First-principles data

HfICl (C2/m) by HSE06 hybrid DFT => theoretical least direct gap 1.34 eV
Rb4CuO4 (C2/m) by r2SCAN meta-GGA => density 4.30 g/cm³, cohesive energy 3.13 eV/atom
LiLaSiS4 (Ama2) by HSE06 hybrid DFT => theoretical least direct gap 3.56 eV; vs expt.: band gap = 3.71 eV
NaScSbBr (P4/mmm), no spin by r2SCAN meta-GGA => volume 25.9 Å³ per atom
LiHf2Ir5B2 (P4/mbm) by DFT (PBE) => density 16.61 g/cm³, energy above competing phases 52 meV/atom, cohesive energy 7.09 eV/atom, states at Fermi level 0.25 per eV per atom
PCl4 (Cm) by r2SCAN+D4 => volume 27.8 Å³ per atom
K3PO4 (Cmc21) by DFT (PBE) => volume 17.7 Å³ per atom
MoN2Br2 (C2/m) by r2SCAN meta-GGA => magnetic moment 0.00 μB per atom